First-principles data

* CdHg4Te5 (I-4m2, no. 119): DFT (r2SCAN) volume 35.5 Å³ per atom
* AgSnSb (F-43m): HISS volume 26.3 Å³ per atom
* Mg2SeI2 (P-3m1, no. 164): rVV10 volume 28.9 Å³ per atom
* KSrBi (P4/nmm, no. 129): B1WC volume 44.8 Å³ per atom
* TiVMo2Pd2 (Imma): r²SCAN+SOC volume 15.0 Å³ per atom
* PoO2 (Fm-3m): DFT (r2SCAN) volume 13.5 Å³ per atom [measured: volume = 14.93 Å³/atom (diffraction)]
* K2Ag2ZrTe4 (C222): hybrid DFT (HSE06) volume 34.7 Å³ per atom
* Ga2TeS (P63mc, no. 186): PET-OMat-S+D3(BJ) (machine-learned potential) volume 25.6 Å³ per atom
* Ca2ZnGa6 (C2/m): MACE-MPA-0 (machine-learned potential) volume 20.0 Å³ per atom
* FeGa3 (P42/mnm): MACE-MPA-0 (machine-learned potential) volume 15.8 Å³ per atom [measured: volume = 16.12 Å³/atom (diffraction)]
* MgPt5Pd2 (I4/mmm): DFT (PBEsol) volume 14.8 Å³ per atom
* Ca5Pd4Au (P4/mmm, no. 123): DFT (r2SCAN) volume 21.9 Å³ per atom
* CsRb3Ba4As2Sb2 (I4mm, no. 107): DFT (PBEsol) volume 45.7 Å³ per atom
* Mg6AuGa (I4/mmm, no. 139): r²SCAN+D3(BJ) volume 19.5 Å³ per atom
* Sr2Ca3Zn2 (C2/m, no. 12): DFT-LDA volume 32.0 Å³ per atom
* Ru4CoAu4 (I4/mmm, no. 139): MACE-MPA-0 (machine-learned potential) volume 15.4 Å³ per atom
* RuO3 (ruthenium trioxide) (P6322, no. 182): DFT (PBEsol) volume 10.4 Å³ per atom
* TaPd5Ag2 (Fmmm, no. 69): hybrid DFT (HSE06) volume 15.7 Å³ per atom
* WRu2Ga (P4/mmm): DFT (PBEsol) volume 13.9 Å³ per atom
* WNi8 (I4/mmm, no. 139): DFT (r2SCAN) volume 11.0 Å³ per atom
* Zn2AlIn3Si2N8 (C2, no. 5): DFT (PBEsol) (remark: doubtful: it relaxed to a cell whose proportions differ from the given one's by over 8%) volume 12.1 Å³ per atom
* TaV5 (P2/m, no. 10): DFT (r2SCAN) volume 14.1 Å³ per atom
* Hf3ZrO8 (Pm, no. 6): MACE-MPA-0 (machine-learned potential) volume 10.2 Å³ per atom
* C16N8H48Br3Cl (P1): DFT (PBEsol) volume 9.0 Å³ per atom
* CdTe (cadmium telluride) (P42/mnm, no. 136): MS-PBEl volume 37.4 Å³ per atom [measured: CdTe (F-43m): volume = 34.01 Å³/atom (diffraction)]
* Rh2NiInC (P4/mmm, no. 123): DFT (PBEsol) volume 12.7 Å³ per atom
* CsRbAg6Te4 (C2/m, no. 12): DFT (PBEsol) volume 35.6 Å³ per atom
* Ta2Ti3Nb4 (Fmmm, no. 69): DFT (PBEsol) volume 17.2 Å³ per atom
* NiAgIn2 (Imm2, no. 44): SevenNet-0 (machine-learned potential) volume 19.3 Å³ per atom
* ZrMnZn4 (F-43m): DFT (PBEsol) volume 14.3 Å³ per atom
* orthorhombic gadolinium aluminate: rigid-ion Morse (force field) volume 10.7 Å³ per atom [measured: volume = 10.38 Å³/atom (295 K, diffraction)]
* Fr4K2ICl5 (P-3m1, no. 164): DFT (r2SCAN) volume 42.8 Å³ per atom